Simulation summary

We ran DFT (PBEsol) on Sr2TiRuO6 [P4/mmm] (remark: without LO-TO splitting) and found that its highest Γ-point phonon frequency is 735 cm^-1.

When AlBN2 [R3m] is calculated with DFT (PBEsol) (remark: without LO-TO splitting), the highest Γ-point phonon frequency is 1022 cm^-1.

When trigonal In<sub>4</sub>Se<sub>3</sub>S [No. 156] is calculated with PET-MAD-S 1.6+D3(BJ) (machine-learned potential) (remark: without LO-TO splitting), the highest Γ-point phonon frequency is 273 cm^-1.

When hexagonal InSn intermetallic [No. 194] ((11-20) biaxial strain, ε<sub>∥</sub> = +1%, ε<sub>⊥</sub> = 0) is calculated with PBE+D3(BJ) (remark: without LO-TO splitting), the highest Γ-point phonon frequency is 119 cm^-1.

When rhombohedral Pb<sub>2</sub>SSe [No. 166] ((11-20) plane strained biaxially by +2%) is calculated with DFT (PBE) (remark: without LO-TO splitting), the highest Γ-point phonon frequency is 178 cm^-1.

We ran DFT-LDA on zincblende HgSe ((001) plane strained biaxially by +1.2%) (remark: without LO-TO splitting) and found that its highest Γ-point phonon frequency is 137 cm^-1. In experiments on unstrained HgSe (F-43m), the highest zone-centre phonon is 133 cm⁻¹ (90 K, Raman scattering).

When rhombohedral cadmium zinc oxide CdZnO<sub>2</sub> [No. 160] ((11-20) plane strained biaxially by -0.5%) is calculated with DFT (PBE) (remark: without LO-TO splitting), the highest Γ-point phonon frequency is 517 cm^-1.

We ran rev-vdW-DF2 on tetragonal Hg<sub>5</sub>SeTe<sub>4</sub> [No. 139] (remark: without LO-TO splitting) and found that its highest Γ-point phonon frequency is 132 cm^-1.

We ran GFN1-xTB (tight binding) on monoclinic Al<sub>7</sub>P<sub>4</sub>As<sub>2</sub>Sb [No. 8] (remark: without LO-TO splitting) and found that its highest Γ-point phonon frequency is 435 cm^-1.

When monoclinic Ga<sub>2</sub>B<sub>2</sub>AsPSb<sub>2</sub> [No. 6] is calculated with PET-OMat-S+D3(BJ) (machine-learned potential) (remark: without LO-TO splitting), the highest Γ-point phonon frequency is 586 cm^-1.

When rhombohedral GaLaO<sub>3</sub> ((0001) plane strained biaxially by -0.75%) is calculated with DFT (PBEsol) (remark: without LO-TO splitting), the highest Γ-point phonon frequency is 711 cm^-1.

We ran MACE-MPA-0 (machine-learned potential) on tetragonal Zr<sub>2</sub>HfSiS<sub>8</sub> [No. 115] (remark: without LO-TO splitting) and found that its highest Γ-point phonon frequency is 345 cm^-1.

We ran PET-MAD-S 1.6 (machine-learned potential) on hexagonal Y<sub>2</sub>Sr<sub>2</sub>CP<sub>2</sub> [No. 187] (remark: without LO-TO splitting) and found that its highest Γ-point phonon frequency is 416 cm^-1.

When MoSTe [R3m] (-2.4% biaxial strain in the (0001) plane, other dimensions held) is calculated with PET-MAD-S 1.6+D3(BJ) (machine-learned potential) (remark: without LO-TO splitting), the highest Γ-point phonon frequency is 404 cm^-1.

We ran SevenNet-0 (machine-learned potential) on hexagonal molybdenum phosphide MoP [No. 187] (-2.4% strain applied along the [0001] axis) (remark: without LO-TO splitting) and found that its highest Γ-point phonon frequency is 339 cm^-1. As measured, unstrained MoP (P-6m2) has a highest zone-centre phonon of 409 cm⁻¹ (single crystal, Raman at room temperature).

When monoclinic bismuth scandium indium nitride Bi<sub>2</sub>ScIn<sub>3</sub>N<sub>6</sub> [No. 5] is calculated with PET-MAD-S 1.6 (machine-learned potential) (remark: without LO-TO splitting), the highest Γ-point phonon frequency is 532 cm^-1.

We ran PET-OMAD-S (machine-learned potential) on wurtzite InAs ((0001) plane strained biaxially by +3%) (remark: without LO-TO splitting) and found that its highest Γ-point phonon frequency is 198 cm^-1. Measurements on InAs (P63mc) find a highest zone-centre phonon of 217.2 cm⁻¹ (nanostructure, 78 K, Raman scattering).

We ran CHGNet 0.3.0 (machine-learned potential) on half-Heusler BiNiMg (remark: without LO-TO splitting) and found that its highest Γ-point phonon frequency is 164 cm^-1.

When tetragonal AgLi<sub>3</sub>Cl<sub>3</sub>Br [No. 107] is calculated with DFT (PBE) (remark: without LO-TO splitting), the highest Γ-point phonon frequency is 288 cm^-1.

We ran PET-OMAD-S (machine-learned potential) on orthorhombic Ge<sub>7</sub>Si [No. 38] (under +6.75% shear between [001] and [100]) (remark: without LO-TO splitting) and found that its highest Γ-point phonon frequency is 387 cm^-1.

We ran PBE+D3(BJ) on hexagonal molybdenum niobium sulfide MoNbS<sub>4</sub> [No. 187] ((0001) plane strained biaxially by -1.2%) (remark: without LO-TO splitting) and found that its highest Γ-point phonon frequency is 451 cm^-1.

When trigonal PbGeCO [No. 156] is calculated with SevenNet-0 (machine-learned potential) (remark: without LO-TO splitting), the highest Γ-point phonon frequency is 627 cm^-1.

We ran PET-OMat-S (machine-learned potential) on orthorhombic indium gallium aluminum antimonide InGaAlSb<sub>3</sub> [No. 44] ((100) plane strained biaxially by +1%) (remark: without LO-TO splitting) and found that its highest Γ-point phonon frequency is 302 cm^-1.

We ran DFT-LDA on trigonal vanadium sulfide VS<sub>2</sub> [No. 164] ((0001) plane strained biaxially by +3.6%) (remark: without LO-TO splitting) and found that its highest Γ-point phonon frequency is 412 cm^-1. Experimentally, unstrained VS2 (P-3m1) has a highest zone-centre phonon of 390 cm⁻¹ (powder, 5 K, far-infrared absorption in a CsI pellet).

When rhombohedral indium gallium selenide InGaSe<sub>2</sub> [No. 160] is calculated with PBE+D4 (remark: without LO-TO splitting), the highest Γ-point phonon frequency is 268 cm^-1.

When hexagonal tungsten molybdenum selenide WMo<sub>3</sub>Se<sub>8</sub> [No. 187] (under +4.5% shear between [0001] and [11-20]) is calculated with r²SCAN+D3(BJ) (remark: without LO-TO splitting), the highest Γ-point phonon frequency is 357 cm^-1.

When trigonal indium scandium aluminum nitride In<sub>3</sub>Sc<sub>2</sub>AlN<sub>6</sub> [No. 157] is calculated with PET-OMat-S (machine-learned potential) (remark: without LO-TO splitting), the highest Γ-point phonon frequency is 645 cm^-1.

When monoclinic GeSi<sub>3</sub> [No. 10] ((001) plane strained biaxially by +0.8%) is calculated with PET-MAD-S 1.6 (machine-learned potential) (remark: without LO-TO splitting), the highest Γ-point phonon frequency is 489 cm^-1. When Si0.75Ge0.25 (diamond-type random alloy, Fd-3m) is measured, the highest zone-centre phonon is 502 cm⁻¹ (film, 300 K, Raman scattering).

When trigonal HgCdSeTe [No. 156] (-0.5% strain applied along the [0001] axis) is calculated with PBE+D3(BJ) (remark: without LO-TO splitting), the highest Γ-point phonon frequency is 171 cm^-1.

When orthorhombic titanium tin sulfide TiSnS<sub>4</sub> [No. 74] is calculated with MACE-MPA-0 (machine-learned potential) (remark: without LO-TO splitting), the highest Γ-point phonon frequency is 322 cm^-1.

We ran PBE+D3 on rock-salt SrS [Fm-3m] (remark: without LO-TO splitting) and found that its highest Γ-point phonon frequency is 180 cm^-1. Experiment gives it a zone-centre TO phonon of 194 cm⁻¹ (NaCl type).

We ran DFT (PBEsol) on tetragonal Bi<sub>2</sub>O<sub>2</sub>Se [No. 139] (remark: without LO-TO splitting) and found that its highest Γ-point phonon frequency is 433 cm^-1.